Within PBEsol, the (110) surface of MgRuNiAl [F-43m] (8.4 Å film) is found to have a calculated band gap of 0.00 eV.

Pt at the Cu position in magnesium lanthanum copper silicide MgLaCu2Si2 [C2/m] (1 in 8) was studied in SOGGA11, where its density of states within about 0.4 eV of the Fermi level equals 0.380 states/eV per atom.

Within PBEsol, ordered Mg0.5Cd0.25Zn0.25Se (100) [I-42m] (14.8 Å film) is found to have an electron affinity of 5.34 eV.

When U2TlSe6 (Immm) is measured, the volume is 26.97 Å³/atom (100 K, diffraction). Within SevenNet-0 (machine-learned potential), the uranium thallium selenide U2TlSe6 [Immm] is found to have a volume of 27.9 Å³/atom.

Within PBEsol, Nb at the Zn position in ZnO2 (zinc peroxide) [Pa-3] (1 in 8) (remark: doubtful) is found to have a net spin moment of the cell of 0.111 μB and a largest spin moment on one atom of 0.416 μB.

TiAu5Zn4 [P4/mmm] was studied in PBEsol, where its spin polarisation near the Fermi level equals 5.26 %.

Within r2SCAN+D3(BJ), Sc at the Mo position in tantalum tungsten molybdenum selenide TaWMo2Se8 [Imm2] (1 in 4) (remark: doubtful: the cells may differ in a second way, such as a distortion that only some of them made, so their differences needn't come from the stated change) is found to have a density of states within about 0.4 eV of the Fermi level of 0.466 states/eV per atom.

The (110) surface of Nb5Mo3 [P4/mmm] (9.1 Å film) was studied in SevenNet-0 (machine-learned potential), where its surface energy equals 2.43 J/m2.

Fe3CoNi6 intermetallic [P2_1/m] was studied in WC, where its density of states within about 0.4 eV of the Fermi level equals 0.855 states/eV per atom, its spin polarisation near the Fermi level equals -57.71 % and its largest spin moment on one atom equals 2.823 μB.

A 2D sheet of ordered HfS1.5Se0.5 [Pm] (2 layers) was studied in r2SCAN+D3(BJ), where its electron affinity equals 5.13 eV.

Within HSE06, a neutral Sc vacancy (6-fold site) in scandium indium sulfide Sc6InS4 [P2_1/m] (44-atom cell, from the pure elements) (remark: doubtful: it includes the strain energy of another functional's geometry) is found to have a formation energy of 1.07 eV.

LaCoBC [Cc] was studied in AM05 (remark: doubtful: the average over energy may be far from the value at the Fermi level itself, and can even change the other way), where its density of states within about 0.4 eV of the Fermi level equals 0.634 states/eV per atom.

A neutral Ta vacancy in strontium tantalum oxide SrTa3O6 [R3m] (50-atom cell, from the pure elements) was studied in HSE06 (remark: doubtful: it includes the strain energy of another functional's geometry), where its formation energy equals -1.16 eV.

Within r2SCAN-L, the strontium manganese phosphide SrMnP [P4/nmm] is found to have a density of states within about 0.4 eV of the Fermi level of 0.575 states/eV per atom, a spin polarisation near the Fermi level of -24.92 % and a largest spin moment on one atom of 1.939 μB.

Within TM, Ta at the Nb position in a sheet of NbAsSe5 (1 in 4) (remark: doubtful: the k-mesh, or the interpolation on it, may be too coarse) is found to have a work function of 4.73 eV.

Pt substituting for Ni (site 4 of 4) in Ni9GeSb2 [P4/mmm] (11.1% Pt) was studied in rMS-RPBEl, where its density of states within about 0.4 eV of the Fermi level equals 0.708 states/eV per atom.